First-principles data

Task: estimate the PBEsol result for Ti2Co12P7 (P-6).
Answer: magnetic moment 0.23 μB/atom

Task: estimate the PET-OMat-S (machine-learned potential) result for WTa3N4 (P2/m).
Answer: bulk modulus 343 GPa

Q: What does CHGNet 0.3.0 (machine-learned potential) give for Fe3Si (Pm-3m)?
A: The volume is 10.9 Å³/atom.
In experiments on Fe3Si (Fm-3m), the volume is 11.34 Å³/atom (diffraction).

Task: estimate the MACE-MPA-0 (machine-learned potential) result for WVO4 (Cmmm) (-0.5% biaxial strain in the (010) plane) (remark: doubtful: it relaxed to a cell whose proportions differ from the given one's by over 8%).
Answer: energy relative to the unstrained cell 0.795 meV/atom and mean in-plane stress, positive in tension -2.235 GPa

Task: estimate the r²SCAN+rVV10 result for Sc2AlN3 (Immm) (-1.5% biaxial strain in the (001) plane).
Answer: calculated smallest direct gap 1.925 eV

Task: estimate the PBE result for Tm4Mn4Sn7 (I4/mmm).
Answer: lattice constant a 14.95 Å and lattice constant c 5.809 Å
In the lab, Tm4Mn4Sn7 (I4/mmm) shows a = 14.88, c = 5.837 Å (diffraction).

Task: estimate the rVV10 result for Ge2Sb4SeTe7 (Cm) (-0.8% uniaxial strain along [010]).
Answer: volume 32.0 Å³/atom

Task: estimate the vdW-DF-cx result for InAl2As2Sb (Imm2) (remark: doubtful: it includes the strain energy of another functional's geometry).
Answer: formation energy -0.26 eV/atom

Task: estimate the r²SCAN result for CaPbTi2O6 (Pmm2) (remark: doubtful: it includes the strain energy of another functional's geometry).
Answer: formation energy -2.95 eV/atom

Task: estimate the MACE-MPA-0 (machine-learned potential) result for In3AlN4 (R-3m).
Answer: elastic constant C44 99.61 GPa, Poisson's ratio (Hill average) 0.279, longitudinal speed of sound in a polycrystal 6.552 km/s, transverse speed of sound in a polycrystal 3.630 km/s and elastic Debye temperature 528.2 K

Task: estimate the PBEsol result for Ca2ZrTiO6 (P4/mmm).
Answer: formation energy -3.18 eV/atom

Task: estimate the HSE06 result for Pb4GeSe3Te2 (Cm).
Answer: calculated band gap 0.77 eV